DFT results

When a neutral Nb-on-Hf antisite in C3HfNbTa (Imm2) (supercell of 30 atoms) is calculated with r2SCAN meta-GGA, the density of states within about 0.4 eV of the Fermi energy is 0.286 states/eV per atom. We ran DFT (PBE) on diiron arsenide (P-62m) and found that its density of states within about 0.4 eV of the Fermi energy is 1.021 states/eV per atom, its spin polarization near the Fermi level is -62.61 % and its maximum atom-resolved spin moment is 2.340 μB. When Fe2As (P4/nmm) is measured, the ordered moment is 1.28 μB (for Fe, neutron diffraction). We ran DFT (PBE) on a Mn-on-Ti substitution in ordered Hf0.5Ti0.5Si (Pmc21) (site fraction 1/8) and found that its density of states within about 0.4 eV of the Fermi energy is 0.408 states/eV per atom, its spin polarization near the Fermi level is 7.68 %, its cell spin magnetic moment is 2.916 μB and its maximum atom-resolved spin moment is 2.904 μB. When hcp lithium (P63/mmc) is calculated with DFT (PBE), the density of states within about 0.4 eV of the Fermi energy is 0.463 states/eV per atom, the direction-averaged Drude plasma frequency is 6.492 eV, the in-plane Drude plasma frequency is 6.420 eV, the Drude ħω_p (c-axis component) is 6.635 eV, the direction-averaged ρλ is 9.673 10⁻¹⁶ Ω m² and the ρλ perpendicular to the c-axis is 9.759 10⁻¹⁶ Ω m². In experiments on Li (Im-3m), the plasma energy is 6.4 eV (Drude fit to optical data) and the plasma energy is 6.4 eV (by fitting optical data). When Ge3La2Pd4Zn3 (P6/mmm) is calculated with DFT (PBE), the density of states within about 0.4 eV of the Fermi energy is 0.430 states/eV per atom. We ran PBE+D3(BJ) on a S-on-Se substitution (next to 3 Ti) in ordered Hf0.5Ti0.5Se2 (P-3m1) (site fraction 1/16) (remark: doubtful: the average over energy may be far from the value at the Fermi level itself, and can even change the other way) and found that its density of states within about 0.4 eV of the Fermi energy is 0.238 states/eV per atom. When an Al-on-Si substitution (site 4 of 4) in ordered Zr0.5Ti0.5Si2 (Amm2) (site fraction 1/20) is calculated with DFT-LDA, the density of states within about 0.4 eV of the Fermi energy is 0.268 states/eV per atom. We ran PW91 on a F-on-N substitution (next to 2 Hf and 4 Ti) in C2Hf3N2Ti (P4mm) (site fraction 1/8) and found that its density of states within about 0.4 eV of the Fermi energy is 0.261 states/eV per atom. When a neutral Ge vacancy (site 2 of 5) in ordered Sn0.125Ge0.625Si0.25 (R3m) (supercell of 32 atoms) is calculated with DFT-LDA, the density of states within about 0.4 eV of the Fermi energy is 0.184 states/eV per atom. We ran rev-vdW-DF2 on a neutral Al vacancy (10-fold site) in Al11La3 (C2/m) (supercell of 28 atoms) and found that its density of states within about 0.4 eV of the Fermi energy is 0.347 states/eV per atom. We ran DFT (PBEsol) on a Ga-on-Al substitution in AlB2Cr2 (Cmmm) ((100) biaxial strain ε_∥ = +1% (ordered-cell indexing), 1 of 5 sublattice sites) and found that its density of states within about 0.4 eV of the Fermi energy is 0.539 states/eV per atom. When an I-on-S substitution in Hf2SSe2Te (P3m1) (site fraction 1/4) is calculated with r²SCAN+D3(BJ) (remark: doubtful), the density of states within about 0.4 eV of the Fermi energy is 0.222 states/eV per atom.